At the PET-OMat-S (machine-learned potential) level, L12 Fe3Ga (Pm-3m, #221) (remark: without LO-TO splitting) shows a highest zone-center phonon of 276 cm-1.
At the PBEsol level, rhombohedral K4CdP2 (R-3m, #166) (+1.6% uniaxial strain along [11-20], other dimensions held) (remark: without LO-TO splitting) shows a highest zone-center phonon of 343 cm-1. Measurements on unstrained K4CdP2 (R-3m) find a highest zone-centre phonon of 355 cm⁻¹ (powder, far-infrared absorption).
According to LDA, tetragonal CaMgBiF (P4/nmm, #129) has an electron effective mass of 0.24 m_e.
According to PBEsol, orthorhombic In2Al2P3Sb (Amm2, #38) (Imm2 order) has a computed band gap of 0.52 eV.